First-principles data

formula & symmetry & case & functional & remark & result & expt. \\
\hline
Zr3Zn3O & Fd-3m & - & PBEsol & - & formation energy -1.0 eV/atom & - \\
AlCdSbS & R3m, #160 & - & derived from AMSET without the carriers' screening of phonons (r²SCAN's bands fitted to HSE06's, with spin-orbit coupling), and from the phonons' Boltzmann equation (r²SCAN+rVV10) & - & peak figure of merit with holes at 300 K for the calculated lattice 0.0157 & - \\
Ca3TeO6 & R-3 & - & r2SCAN & - & bulk modulus 112 GPa & - \\
Ca2Si & Fm-3m & (110) surface & r2SCAN & - & surface energy 0.7 J/m2 & - \\
SnY$_3$Se$_2$ & C2/c, #15 & - & r2SCAN & - & ratio of the second-greatest to the greatest of the three principal plasma energies 0.99; share of sunlight that a flat surface absorbs 60 %; transmittance of daylight through a film 200 nm thick 0.00 %; plasmonic quality −ε1/ε2 at 555 nm 0.00; reflectance at 555 nm 35 %; contrast of the reflectance between polarisations at 555 nm 1 points & - \\
CdAl4As4Se & R3m & - & r2SCAN & - & lattice thermal conductivity along a at 300 K by the Boltzmann equation in r2SCAN 21.21 W/(m K); lattice thermal conductivity along b at 300 K by the Boltzmann equation in r2SCAN 21.21 W/(m K); lattice thermal conductivity along c at 300 K by the Boltzmann equation in r2SCAN 5.53 W/(m K); free path beyond which half of the heat is carried at 300 K by the Boltzmann equation in r2SCAN 80.5 nm; mean lattice thermal conductivity with one isotope of each element at 300 K by the Boltzmann equation in r2SCAN 16.12 W/(m K); share of the heat-carrying phonons' scattering that is by four-phonon collisions at 300 K by the Boltzmann equation in r2SCAN 15.7 % & - \\
Ta2Te3 & C2/m & - & r²SCAN+rVV10 & - & formation energy -0.4 eV/atom & - \\
Al$_3$MgCa & I$\bar{4}$m2, #119 & (112)-oriented surface & r2SCAN & - & work function 4.0 eV & - \\
Mo3S4 & R-3 & - & r2SCAN & - & volume 19 Å³/atom & volume = 18.99 Å³/atom (diffraction) \\
ZnSiAsP & I2$_1$2$_1$2$_1$, #24 & temperature: 300 & Boltzmann equation in the hybrid HSE06 & - & mean lattice thermal conductivity at 300 K by the Boltzmann equation in HSE06 19.72 W/(m K); lattice thermal conductivity in its worst direction at 300 K by the Boltzmann equation in HSE06 19.12 W/(m K); ratio of the best direction's lattice thermal conductivity to the worst's at 300 K by the Boltzmann equation in HSE06 1.05; mean width of the phonons, as a share of their frequency, at 300 K by the Boltzmann equation in HSE06 0.72 %; share of the lattice thermal conductivity that is tunnelling between modes at 300 K by the Boltzmann equation in HSE06 0.44 % & - \\
CaLa2Se4 & I-42d & - & r²SCAN+rVV10 & - & net magnetic moment 0.0 μB/atom & - \\
TlBrF & P4/mbm, #127 & temperature: 900, bands: hse06, carriers: holes, doping: 19 & perturbation theory (r²SCAN) & - & electronic permittivity, as AMSET was given it 4.2 & - \\
Cu$_2$YLiP$_2$ & P$\bar{3}$m1, #164 & - & phonons alone in r²SCAN, at 300 K & - & mean free path of electrons at 300 K in r2SCAN, with any correction for spin-orbit coupling 24.6 nm; phonon-limited resistivity at 300 K in r2SCAN, with any correction for spin-orbit coupling 40.08 μΩ cm & - \\
Ho2Pd6Be & Fm-3m & (111) surface & r2SCAN & - & surface energy 1.5 J/m2 & - \\
chalcopyrite ZnSiP2 & I-42d & - & HSE06 & - & calculated band gap 2.0 eV & band gap = 2.13 eV (chalcopyrite, 300 K, pseudodirect, undoped) \\
Zn$_2$CdTe$_3$ & Cc, #9 & - & HSE06 & - & lattice thermal conductivity in its best direction at 300 K by the Boltzmann equation in HSE06 6.81 W/(m K) & - \\
Cu$_2$BaTe$_2$ & Pnma, #62 & - & r2SCAN & - & net magnetic moment 0.0 μB/atom & - \\
FeY$_6$Si$_2$S$_{14}$ & P3, #143 & - & r2SCAN & the magnetic order is undecided & net magnetic moment 0.2 μB/atom & - \\
PtOsSc$_2$ & Fm$\bar{3}$m, #225 & - & r²SCAN+rVV10 & - & net magnetic moment 0.0 μB/atom & - \\
LaSI & Pbca, #61 & - & HSE06+D3 & - & calculated least direct gap 3.01 eV; density 5.44 g/cm³; energy above competing phases -4 meV/atom & density = 5.18 g/cm³ (orthorhombic, X-ray density) \\
VZrO$_4$ & P2/c, #13 & - & r2SCAN & - & density 5.49 g/cm³; energy above competing phases 10 meV/atom; cohesive energy 6.78 eV/atom & - \\
Sc4Ni4Ge7 & I4/mmm & - & r2SCAN & - & ratio of the second-greatest to the greatest of the three principal plasma energies 0.75; share of sunlight that a flat surface absorbs 46 %; transmittance of daylight through a film 10 nm thick 27 %; plasmonic quality −ε1/ε2 at 633 nm 0.00; reflectance at 633 nm 48 %; contrast of the reflectance between polarisations at 633 nm 1 points & - \\
ZnMg$_4$Se$_5$ & Cmc2$_1$, #36 & temperature: 300, mass of: Zn, mass: 24.3 & Boltzmann equation in r²SCAN+rVV10, with Zn's mass set to 24.3 & - & share of the lattice thermal conductivity that is tunnelling between modes at 300 K by the Boltzmann equation in r2SCAN, with one element's mass changed 2.36 %; share of the heat-carrying phonons' scattering that is by four-phonon collisions at 300 K by the Boltzmann equation in r2SCAN, with one element's mass changed 16.9 %; free path beyond which half of the heat is carried at 300 K by the Boltzmann equation in r2SCAN, with one element's mass changed 89.5 nm; lattice thermal conductivity along a at 300 K by the Boltzmann equation in r2SCAN, with one element's mass changed 11.97 W/(m K); lattice thermal conductivity along b at 300 K by the Boltzmann equation in r2SCAN, with one element's mass changed 13.74 W/(m K); lattice thermal conductivity along c at 300 K by the Boltzmann equation in r2SCAN, with one element's mass changed 16.16 W/(m K) & - \\
Bi$_2$NiTi$_4$ & I4/mcm, #140 & - & r²SCAN+rVV10 & - & width of the hyperbolic range of photon energy 0.00 eV; chroma C* 3; lightness L* 77; redness a* 1; yellowness b* 3; least plasma energy over polarisations 0.95 eV & - \\
cubic MoNa$_2$O$_4$ & - & - & HSE06 & - & calculated band gap 6.1 eV & optical gap = 4.57 eV (absorption edge from [F(R)hv]^2 plot, UV-Vis diffuse reflectance) \\
Bi$_3$La$_4$ & I$\bar{4}$3d, #220 & - & hybrid HSE06, quasi-harmonic to first order & - & mean linear thermal expansion at 300 K by HSE06 10.6 10⁻⁶/K; mean linear thermal expansion from 300 to 1000 K by HSE06 10.2 10⁻⁶/K; mean Grüneisen parameter at 300 K by HSE06 1.35; thermal pressure coefficient at 300 K by HSE06 1.63 MPa/K & - \\
NiHf$_2$ & I4/mcm, #140 & (001)-oriented surface, non-spin-polarized & r2SCAN & - & surface energy 2.2 J/m2 & - \\
Zr2Ir & I4/mcm & - & r2SCAN & - & shear modulus 35 GPa; Young's modulus 96 GPa & - \\
ZnPt$_3$Hf$_2$ & P$\bar{3}$m1, #164 & (0001)-oriented surface & r2SCAN & - & work function 4.6 eV & - \\
Sc$_3$SiC$_3$ & Cmcm, #63 & - & r2SCAN & - & bulk modulus 149 GPa & - \\
Heusler SnZrCo$_2$ & Fm$\bar{3}$m, #225 & - & r²SCAN+DMFT at 600 K with a fixed double counting & - & resistivity's change with a tenth of the assumed scattering rate 24 %; paramagnet's electronic thermal conductivity at 600 K by DMFT 6.7 W/(m K) & - \\
Mn$_3$O$_2$F$_4$ & P4$_2$/mnm, #136 & - & r2SCAN & - & net magnetic moment 0.0 μB/atom & - \\